tetragonal Ca3BeN2O [No. 123] was studied in r²SCAN, where its a equals 3.504 angstrom, its unit cell dimension c equals 8.110 angstrom, its mass density equals 2.890 g/cm³ and its mean nearest-neighbour (NN) spacing equals 1.994 angstrom.
Experiment gives PdF4 (Fdd2) a = 9.24, b = 9.339, c = 5.828 Å (diffraction, on the paper's own axes). PdF4 [Fdd2] was studied in r²SCAN, where its a equals 9.160 angstrom, its lattice parameter b equals 9.425 angstrom, its mass density equals 4.845 g/cm³, its mean nearest-neighbour (NN) spacing equals 1.884 angstrom, its minimum first-shell distance around Pd equals 1.844 angstrom and its longest Pd bond length in the first coordination shell equals 2.023 angstrom.
Within r²SCAN, tetragonal Al3BN2P2 [No. 115] (under 4 GPa pressure) is found to have an a of 3.295 angstrom, a unit cell dimension c of 9.241 angstrom, a mass density of 3.008 g/cm³, a mean nearest-neighbour (NN) spacing of 1.940 angstrom, a minimum first-shell distance around N of 1.913 angstrom and a longest N bond length in the first coordination shell of 1.929 angstrom.
In experiments on unstrained NaCoO2 (rhombohedral layered, R-3m), a = 2.888, c = 15.599 Å (300 K, hexagonal setting, powder XRD). Within GGA-PBEsol, O3-NaCoO2 [No. 166] (+2% equibiaxial strain in (0001)) is found to have an a of 2.948 angstrom, a unit cell dimension c of 15.24 angstrom, a mass density of 4.945 g/cm³, a mean nearest-neighbour (NN) spacing of 2.042 angstrom, a minimum first-shell distance around O of 1.944 angstrom and a longest O bond length in the first coordination shell of 1.944 angstrom.